Simulation summary

r²SCAN gives hexagonal magnesium sulfide (MgS) in P63mc (remark: without LO-TO splitting) a maximum zone-center phonon frequency (no LO-TO splitting) of 421 cm⁻¹. Experiment gives MgS (Fm-3m) a highest zone-centre phonon of 240 cm⁻¹ (infrared spectroscopy).
PET-MAD-S 1.6 (machine-learned potential) gives rhombohedral MgPb3Se4 in R-3m (remark: without LO-TO splitting) a maximum zone-center phonon frequency (no LO-TO splitting) of 242 cm⁻¹.
PET-OMat-S (machine-learned potential) predicts that orthorhombic CdCu2S2SnTe2 in Fmm2 (at 2 gigapascals) (remark: without LO-TO splitting) has a maximum zone-center phonon frequency (no LO-TO splitting) of 288 cm⁻¹.
HISS gives tetragonal Br2Cl2Rb2Zn in I4/mmm (remark: without LO-TO splitting) a maximum zone-center phonon frequency (no LO-TO splitting) of 189 cm⁻¹.
SevenNet-l3i5 (machine-learned potential) gives trigonal Be3HgS2Te2 in P3m1 (remark: doubtful: it relaxed to a cell whose proportions differ from the given one's by over 8%; without LO-TO splitting) a maximum zone-center phonon frequency (no LO-TO splitting) of 727 cm⁻¹.
r²SCAN predicts that trigonal GeIO6Sc in P312 (cell parameters taken from ScPbIO6) (remark: without LO-TO splitting) has a maximum zone-center phonon frequency (no LO-TO splitting) of 640 cm⁻¹.
HSE gives orthorhombic Ge5La in Immm ((100) plane strained biaxially by +2.25%) (remark: without LO-TO splitting) a maximum zone-center phonon frequency (no LO-TO splitting) of 209 cm⁻¹.
GGA-PBEsol predicts that Zn4Se3Te in R3m (remark: without LO-TO splitting) has a maximum zone-center phonon frequency (no LO-TO splitting) of 234 cm⁻¹.
PET-MAD-S 1.6 (machine-learned potential) predicts that rhombohedral AuLa2Rh in R3m (remark: without LO-TO splitting) has a maximum zone-center phonon frequency (no LO-TO splitting) of 134 cm⁻¹.
HSE12s predicts that CaLaRu2Sn2 in P4mm (+1.5% biaxial strain in the (001) plane) (remark: without LO-TO splitting) has a maximum zone-center phonon frequency (no LO-TO splitting) of 213 cm⁻¹.
HSE predicts that rhombohedral Ni3SiZn3 in R-3m (remark: without LO-TO splitting) has a maximum zone-center phonon frequency (no LO-TO splitting) of 305 cm⁻¹.
PET-OMAD-S (machine-learned potential) gives rhombohedral ordered AlP0.25As0.75 in R3m (remark: without LO-TO splitting) a maximum zone-center phonon frequency (no LO-TO splitting) of 430 cm⁻¹.
r²SCAN predicts that hexagonal AuCuGa2O4 in P-6m2 (remark: without LO-TO splitting) has a maximum zone-center phonon frequency (no LO-TO splitting) of 743 cm⁻¹.
PET-OMAD-S (machine-learned potential) predicts that tetragonal ordered HgS0.8Te0.2 in I-4m2 (remark: without LO-TO splitting) has a maximum zone-center phonon frequency (no LO-TO splitting) of 256 cm⁻¹.
r²SCAN gives orthorhombic ordered BaS0.25Se0.75 in Cmmm ((100) plane strained biaxially by +2.4%) (remark: without LO-TO splitting) a maximum zone-center phonon frequency (no LO-TO splitting) of 173 cm⁻¹.
EAM (force field) gives hexagonal Ni2W in P6/mmm (remark: without LO-TO splitting) a maximum zone-center phonon frequency (no LO-TO splitting) of 277 cm⁻¹.